* Ge2Sc2Se5 (space group P-3m1), sheet, 2 layers: rev-vdW-DF2 EA 5.1 eV
* ZnTe (zinc telluride), (10-10) slab, approximately 11 Å thick: PBE+D3 EA 3.6 eV
* Sc2InGaO6 (space group P-3m1), (10-10) surface, 11.7 Å film: GGA-PBEsol EA 3.4 eV
* trigonal Ag2LiCl2Br (space group P3m1), (11-20) surface, 5.8 Å thick film: GGA-PBEsol EA 4.3 eV
* trigonal ZrSSe (space group P3m1), freestanding sheet, 1 monolayer: DFT-LDA (remark: doubtful) EA 5.5 eV
* monoclinic ordered In0.5Ga0.5As (space group Cm), (010) surface, 6.3 Å thick film: DFT-LDA EA 4.7 eV
* tetragonal YScN2 (space group P4/mmm), (110) surface, 9.4 Å thick film: r²SCAN EA 2.8 eV
* monoclinic Bi3SbTe6 (space group Cm), freestanding sheet, number of layers: 2: PBE+D3(BJ) (remark: doubtful) EA 4.4 eV
* delafossite CuRhO2 (space group R-3m), (11-20) surface, 9.2 Å film: GGA-PBEsol EA 4.6 eV
* monoclinic Ga3AlPAs3 (space group Cm), (010) surface, 7.9 Å thick film: r²SCAN EA 4.0 eV
* C (space group Ia-3), (001) surface, 8.9 Å film, hydrogen-capped: PBE0@PBE EA 0.5 eV
* trigonal BaCd2P2 (space group P-3m1), (11-20) surface, 4.5 Å thick film: GGA-PBE EA 2.9 eV
* B1 rubidium chloride, (001) surface, 9.8 Å thick film: GGA-PBE EA 1.2 eV [experiment: RbCl (Fm-3m): electron affinity 0.5 eV (film, photoelectric yield with synchrotron radiation)]
* PtS2 (space group P-3m1), sheet, 1 layer: HSE EA 4.4 eV
* tetragonal AuPS4 (space group I-4), (100) surface, 9.8 Å thick film: vdW-DF-cx EA 5.3 eV
* orthorhombic Zn5S2Se2Te (space group Imm2), (010) surface, 4.0 Å thick film: GGA-PBEsol EA 3.3 eV
* BiTeI, sheet, under +0.75% of biaxial strain in its plane: r²SCAN (remark: doubtful) EA 4.2 eV
* Na5Cl3Br2 (space group C2/m), (100) surface, 18.2 Å film: BLYP EA 1.2 eV
* GaInAsSb (space group R3m), (11-20) surface, 4.4 Å film: GGA-PBE EA 3.8 eV
* trigonal Al2InGaO6 (space group P-3m1), (10-10) surface, 5.4 Å thick film: DFT-LDA EA 4.8 eV
* zinc-blende BP (space group F-43m), (110) surface, 12.8 Å film: HSE EA 4.8 eV
* rhombohedral TlSbPBr (space group R3m), (11-20) surface, 7.9 Å thick film: GGA-PBEsol EA 3.2 eV
* In2PAs (space group R3m), (11-20) surface, 8.5 Å film: GGA-PBEsol EA 4.0 eV
* orthorhombic cesium lead bromide, (010) surface, 6.8 Å thick film: revTPSS EA 2.2 eV